Simulation summary

Compound & Symmetry & Case & Method & Remark & Theoretical electronic band gap [eV] & experiment \\
\hline
SnGeAs$_{4}$Se$_{8}$ & - & 2D sheet & HSE06 hybrid DFT & doubtful: the step to a band edge, which was taken from another method's bands, may not hold here & 0.45 & - \\
Sn$_{3}$Pb$_{2}$BaO$_{9}$ & P4/mmm & - & HSE06@PBE & - & 2.42 & - \\
ZrAs & Fm-3m & - & r2SCAN meta-GGA & - & 0.00 & ZrAs (P63/mmc): band gap = 0 eV (metallic, no gap) \\
GeSb2Se4 & R3m & - & DFT-LDA & - & 0.17 & - \\
NbTaC & Pm & - & WC & - & 0.00 & - \\
In2AlN2Sb & Pm & - & DFT (PBE) & - & 0.00 & - \\
rock-salt CsI & - & - & PBE+D3(BJ) & - & 3.98 & CsI (CsCl type, Pm-3m): band gap = 6.1 eV \\
WTeO$_{6}$ & P4/mmm & - & DFT-LDA & - & 0.36 & - \\